Simulation summary

compound, space group, case, functional, remark, result, experiment
rutile SnO2, -, -, r2SCAN meta-GGA, -, single-crystal elastic constant C44 99.02 GPa; isotropic Poisson ratio (VRH) 0.296; polycrystalline longitudinal sound velocity 7.019 km s⁻¹; transverse acoustic velocity vT in polycrystalline form 3.779 km s⁻¹; Debye temperature from elastic constants 546.4 K, "C44 = 103 GPa (single crystal, ultrasonic pulse superposition), Poisson's ratio = 0.29 (single crystal, Voigt-Reuss-Hill average of ultrasonic elastic constants), longitudinal speed of sound = 7.062 km/s (rutile, 298 K, Hill average from single-crystal constants, ultrasonic pulse), transverse speed of sound = 3.75 km/s (polycrystal, ultrasonic), Debye temperature = 554.8 K (rutile, 298 K, from elastic constants, Hill average of measured single-crystal constants)"
ZrHfZn, I4mm, -, N12, without LO-TO splitting, maximum zone-center phonon frequency (no LO-TO splitting) 186 cm^-1, -
Mg2AgInTe4, I-42m, -, DD-r2SCANH, -, computed smallest valence-to-conduction band gap at the same k-point 2.401 eV, -
BaSr2La4O9, R3, -, MACE-MPA-0 (machine-learned potential), -, atomic volume 19.2 A^3/atom, -
CaMgPO4F, C2/c, +1.12% shear strain between [100] and [010], HSE06 hybrid DFT, -, computed smallest valence-to-conduction band gap at the same k-point 7.697 eV, -
AgRb2GaF6, P-3m1, -, PET-MAD-S 1.6 (machine-learned potential), -, G_VRH 9.90 GPa; Hill-averaged Young's modulus 25.72 GPa; single-crystal elastic constant C11 37.10 GPa; single-crystal elastic constant C12 12.48 GPa; single-crystal elastic constant C13 4.68 GPa; single-crystal elastic constant C33 80.40 GPa, -
LaAu2AgAl2, P-3m1, constrained to the SrAu2AgAl2 lattice, DFT (PBEsol), -, "bulk resistivity × MFP, c direction 26.34 10⁻¹⁶ Ω m²", -
ScPdCuGe2, I-4m2, -1.2% biaxial strain in the (001) plane, r2SCAN meta-GGA, -, atomic volume 16.2 A^3/atom, -
Ti4CdC2P, P-6m2, -, BLYP, -, ΔHf -0.80 eV per atom, -
MgCuZn2, I-4m2, on the lattice of MgAgZn2, DFT-LDA, -, computed energy gap 0.00 eV, -
CaCu2P4, I4/mmm, -, SevenNet-0 (machine-learned potential), -, bulk modulus 68 GPa, -
zincblende BeSe, F-43m, -, CAM-B3LYP, -, atomic volume 17.0 A^3/atom, -
In4N2PSb, Cm, -, SevenNet-l3i5 (machine-learned potential), -, "G_VRH 18.05 GPa; Hill-averaged Young's modulus 49.51 GPa; isotropic Poisson ratio (VRH) 0.371; theoretical Vickers hardness (Hv, empirical model) 2.725 GPa; polycrystalline longitudinal sound velocity 3.873 km s⁻¹; transverse acoustic velocity vT in polycrystalline form 1.751 km s⁻¹", -
defect chalcopyrite MnGa2Se4, -, -, B3LYP, -, atomic volume 27.0 A^3/atom, volume = 24.76 Å³/atom (diffraction)
LaPdSi, P-6m2, +1.2% uniaxial strain along [1-100], AM05, -, computed energy gap 0.00 eV, -
YLu3Al4, Im-3m, -, r2SCAN-L, -, atomic volume 21.7 A^3/atom, -
Ca3YLu2Ir6, Cmmm, -, r2SCAN meta-GGA, -, lowest zone-center optical phonon frequency (negative if imaginary) 64.54 cm^-1, -
ScBiOS2, Ima2, -, r2SCAN meta-GGA, without LO-TO splitting, maximum zone-center phonon frequency (no LO-TO splitting) 550 cm^-1, -
Ga4Bi3Sb, P-43m, -, mBEEF, -, electronic density of states near the Fermi level (within about 0.4 eV) 0.092 states/eV per atom; enthalpy of mixing ΔH_mix from the F-43m end members GaSb and GaBi -8.206 meV atom⁻¹, -
Ag2CdSnBr6, R3, -, AM05, -, atomic volume 29.1 A^3/atom, -
Ba2TlInSb2, Cm, -, DFT (PBEsol), -, D_calc 6.309 g cm⁻³; average nearest-neighbor distance 3.144 Å; lattice constant a 23.90 Å; length of lattice vector b 4.766 Å; lattice constant c 8.246 Å; β (conventional cell) 110.2 deg, -
HfSnSe4, P2/m, -, r2SCAN+D3(BJ), -, lowest zone-center optical phonon frequency (negative if imaginary) 40.38 cm^-1, -
MgZn2SeTe2, Imm2, "[100], [010] shear strain component = +2.25%", r2SCAN meta-GGA, without LO-TO splitting, maximum zone-center phonon frequency (no LO-TO splitting) 272 cm^-1, -
ZrMo3S4Se2Te2, P1, -, rVV10, doubtful: it relaxed to a cell whose proportions differ from the given one's by over 8%, electronic density of states near the Fermi level (within about 0.4 eV) 0.626 states/eV per atom; enthalpy of mixing ΔH_mix from the Cm end members Mo2S2SeTe and Zr2S2SeTe 53.48 meV atom⁻¹, -
Cd6ZnSe3Te4, R3m, -, SevenNet-l3i5+D3(BJ) (machine-learned potential), without LO-TO splitting, maximum zone-center phonon frequency (no LO-TO splitting) 203 cm^-1, -
Rb2PdH6, Fm-3m, uniaxial [110] strain of -0.8%, M05-2X, -, computed energy gap 6.65 eV, -
CuAlS2, P42/m, -, optPBE-vdW, -, atomic volume 24.1 A^3/atom, CuAlS2 (I-42d): volume = 18.57 Å³/atom (diffraction)
RaSnCl5F, Cm, -, r2SCAN meta-GGA, -, average distance from F to the nearest atom 1.997 Å; average distance from Cl to the nearest atom 2.445 Å, -
Be2PbS3, P-3m1, -, DFT (PBEsol), -, atomic volume 15.9 A^3/atom, -
In2Ga2Te5Se, Cm, -, PBEsol+D3(BJ), doubtful: it includes the strain energy of another functional's geometry, ΔHf -0.24 eV per atom, -
In2AsBi, I-42d, -, HSE06 hybrid DFT, -, atomic volume 33.0 A^3/atom, -
Fr2CdH4, I4/mmm, constrained to the Fr2MgH4 lattice, DFT (PBEsol), -, computed smallest valence-to-conduction band gap at the same k-point 1.672 eV, -